Simulation summary

Within rSCAN, CrTiHfN3 [Imm2] (under biaxial strain of -1% in the (001) plane) is found to have an electronic density of states near the Fermi level (within about 0.2 eV) of 0.297 states/eV per atom, a spin polarization near the Fermi level of -19.53 % and a highest spin moment of any atom of 2.644 μ_B.
Within GGA-PBE, CsLaZr2O6 [Amm2] (uniaxially strained by -1% along [010]) (remark: doubtful) is found to have an effective mass of electrons of 0.78 m0.
CsCl-type RbCl was studied in HSE06@PBE, where its calculated minimum direct energy gap equals 6.528 eV. Experiment gives RbCl (NaCl type, Fm-3m) a band gap of 8.2 eV.
Within r²SCAN, InGaO3 [R32] (remark: doubtful) is found to have a harmonic average of the effective mass of holes over crystal directions of 2.443 m0.
B2 TiAl [Pm-3m] was studied in WC (remark: doubtful: it includes the strain energy of another functional's geometry), where its formation energy equals -0.27 eV atom⁻¹. In the lab, TiAl (P4/mmm) shows a formation enthalpy of -75 kJ/mol.
Within LDA, AlN [Pa-3] is found to have a formation energy of -1.29 eV atom⁻¹. Measurements on AlN (hexagonal, P63mc) find a formation enthalpy of -318 kJ/mol (298 K).
anatase TiO2 [I41/amd] (at 4.5 GPa) was studied in GGA-PBE, where its minimum optical phonon frequency ω_min at the Γ point (imaginary modes negative) equals 134.8 cm^-1, its average ε∞ equals 6.690, its static refractive index n(0) averaged over directions equals 2.587 and its signed birefringence (nε − nω) equals -0.117. In experiments on TiO2 (anatase, I41/amd) at ambient pressure, the electronic permittivity is 6.25 (single crystal, from square of refractive index), the refractive index is 2.52 (mean index) and the size of the birefringence is 0.073 (at 589 nm).
ordered InSb0.75P0.25 [P-43m] (uniaxially strained by +0.75% along [110]) was studied in MACE-MPA-0+D3(BJ) (machine-learned potential) (remark: without LO-TO splitting), where its highest Γ-point phonon frequency equals 287 cm^-1.
Within GGA-PBEsol, Pb3ZrTi2O9 [P4mm] (+3% biaxial strain in the (001) plane) is found to have a unit-cell edge length a of 4.072 angstrom, a unit-cell edge length c of 12.09 angstrom, a ρ of 7.888 g cm⁻³, a mean NN distance of 2.070 angstrom, a min. Pb–1NN distance of 2.513 angstrom and a maximum distance from Pb to its first-shell neighbors of 2.903 angstrom.
GaLuO3 [R-3] was studied in GGA-PBEsol, where its atomic volume equals 11.5 Å³/atom.
PbHfO2S [P4/mmm] (P = 6 GPa) was studied in PET-OMat-S (machine-learned potential) (remark: without LO-TO splitting), where its highest Γ-point phonon frequency equals 523 cm^-1.
Within MACE-MPA-0+D3(BJ) (machine-learned potential), ordered Cd0.5Zn0.5Ga2O4 [F-43m] (uniaxially strained by +2.4% along [110]) is found to have an atomic volume of 11.2 Å³/atom.
Within GFN1-xTB (tight binding), ordered AlP0.5As0.5 [P3m1] is found to have an atomic volume of 21.5 Å³/atom.
BaMnO3 [R3m] was studied in GGA-PBEsol, where its magnetic moment per atom equals 0.20 μ_B/atom.
Within PET-OMAD-S (machine-learned potential), cuprite (Cu2O) (remark: without LO-TO splitting) is found to have a highest Γ-point phonon frequency of 652 cm^-1. Experiment gives it a highest zone-centre phonon of 605 cm⁻¹ (cuprite, single crystal, infrared reflectance with Kramers-Kronig transformation).
Nb4MnAs [P4/mcc] was studied in GGA-PBE, where its highest spin moment of any atom equals 0.900 μ_B.
Within r²SCAN, TaPtTe4 [P2/m] is found to have an electronic density of states near the Fermi level (within about 0.2 eV) of 0.580 states/eV per atom.
Within MACE-MPA-0 (machine-learned potential), L10 NiFe [P4/mmm] is found to have an elastic tensor component C44 of 115.0 GPa, a Poisson's ratio (Hill) of 0.292, a longitudinal sound velocity vl (polycrystalline) of 5.946 km/s, a vt (polycrystal) of 3.225 km/s and an elastic-constant Debye temperature TD of 476.2 K. Experiment gives NiFe (alloy, Fm-3m) a Debye temperature of 419 K (from elastic constants, from low-temperature single-crystal elastic constants).
Within PET-OMat-S (machine-learned potential), Ti2V2Si3Pd [Pm] (remark: without LO-TO splitting) is found to have a highest Γ-point phonon frequency of 418 cm^-1.
Within GGA-PBE, RuTiV2O8 [Cm] (remark: doubtful: it includes the strain energy of another functional's geometry) is found to have a formation energy of -2.24 eV atom⁻¹.
Within GGA-PBE, rock-salt YBi (remark: without LO-TO splitting) is found to have a highest Γ-point phonon frequency of 138 cm^-1.
SnGeO4 [Cmmm] (-0.8% uniaxial strain along [100]) was studied in GGA-PBE, where its maximum distance from Sn to its first-shell neighbors equals 2.104 angstrom and its mean transverse strain ε_trans equals 0.138 %.
Within PET-OMAD-S (machine-learned potential), ordered InP0.5Sb0.5 [P-4m2] is found to have a Voigt–Reuss–Hill shear modulus of 22.99 GPa, a VRH-averaged elastic modulus E of 60.00 GPa, an elastic tensor component C11 of 90.10 GPa, an elastic tensor component C12 of 23.12 GPa, an elastic tensor component C13 of 40.52 GPa and an elastic tensor component C33 of 72.13 GPa.
Within GGA-PBE, W2MoO9 [Cmmm] (uniaxially strained by -0.8% along [001]) (remark: doubtful: the gap is so narrow that the bands may be inverted) is found to have a harmonic average of the effective mass of holes over crystal directions of 1.889 m0.
GaAlO3 [Cm] (under biaxial strain of +1.6% in the (001) plane) was studied in GGA-PBE, where its atomic volume equals 10.6 Å³/atom.
BaGd2Ta2O9 [Aea2] was studied in PBE+U, where its formation energy equals -3.57 eV atom⁻¹.
Within GGA-PBE, KLaHfPbO6 [F-43m] (remark: doubtful: it includes the strain energy of another functional's geometry) is found to have a formation energy of -2.27 eV atom⁻¹.
Within GGA-PBE, FeCo7 [Cmm2] is found to have an electronic density of states near the Fermi level (within about 0.2 eV) of 0.882 states/eV per atom, a spin polarization near the Fermi level of -65.36 % and a highest spin moment of any atom of 2.551 μ_B.
rokühnite (H4FeO2Cl2) (+1.5% biaxial strain in (010), no Poisson relaxation) was studied in HSE06, where its magnetic moment per atom equals 0.44 μ_B/atom. Measurements on unstrained H4FeO2Cl2 (C2/m) find a saturation moment per atom of 0.4722 μB (in a saturating field, 4 K, static-field magnetization).
Within GGA-PBE, TaMo [R-3m] is found to have a ρ of 13.19 g cm⁻³, a mean NN distance of 2.761 angstrom, a unit-cell edge length a of 3.092 angstrom, a unit-cell edge length c of 12.64 angstrom and a mean bond length between the Ta site and its 12 nearest neighbours of 2.926 angstrom.
Pd4Au3Ag2In3 [P-3m1] (P = 9 GPa) was studied in SCAN, where its electronic density of states near the Fermi level (within about 0.4 eV) equals 0.309 states/eV per atom.
Within PW91, rock-salt SiC [Fm-3m] (remark: doubtful: it includes the strain energy of another functional's geometry) is found to have a formation energy of 0.50 eV atom⁻¹. Experiment gives SiC (β, cubic, F-43m) a formation enthalpy of -65 kJ/mol (298 K).